Computed values

Task: estimate the r²SCAN+rVV10 result for SnSb2Te4 [R-3m] (-1.5% uniaxial strain along [1-100]).
Answer: cell volume per atom 32.5 Å^3/atom
When unstrained SnSb2Te4 (R-3m) is measured, the volume is 31.94 Å³/atom (diffraction).

Task: estimate the SevenNet-0 (machine-learned potential) result for Ir3Co4Rh [P4mm] (at 3 GPa).
Answer: cell volume per atom 12.4 Å^3/atom

Task: estimate the r²SCAN+D3(BJ) result for C4N5S3 [P-1, triclinic] (pressure: 1 GPa).
Answer: cell volume per atom 12.8 Å^3/atom
In the lab, C4N5S3 (P-1) at ambient pressure shows a volume of 13.91 Å³/atom (293 K, diffraction).

Q: What does r²SCAN+rVV10 give for V2MoS6 [P-6m2]?
A: The cell volume per atom is 18.3 Å^3/atom.

Q: What does PET-OMAD-S (machine-learned potential) give for ordered Mg0.4Cd0.2Hg0.4Te [C2, monoclinic]?
A: The cell volume per atom is 34.0 Å^3/atom.

Task: estimate the r2SCAN result for intermetallic LaPdZn [Pnma, orthorhombic].
Answer: cell volume per atom 21.5 Å^3/atom

Task: estimate the PBEsol result for intermetallic RhAuCu4 [Pmmm, orthorhombic] (biaxial ε_∥ = -1.5%, (001) plane).
Answer: cell volume per atom 12.8 Å^3/atom

Q: What does PBEsol give for Ba5Bi2OTe [P4/mmm, tetragonal]?
A: The cell volume per atom is 37.9 Å^3/atom.

Task: estimate the r2SCAN result for ordered Si0.5Sn0.5 [I-4, tetragonal].
Answer: cell volume per atom 26.8 Å^3/atom

Task: estimate the PET-OMAD-S (machine-learned potential) result for ordered Mg0.75Hg0.25S [P-43m, cubic].
Answer: cell volume per atom 23.1 Å^3/atom

Q: What does r2SCAN give for Pb3SnS2Se2 [Pmm2] (+1% uniaxial strain along [100])?
A: The cell volume per atom is 27.8 Å^3/atom.

Q: What does r²SCAN-L give for the barium thallium oxide BaTlO3 [Pm-3m, cubic]?
A: The cell volume per atom is 16.0 Å^3/atom.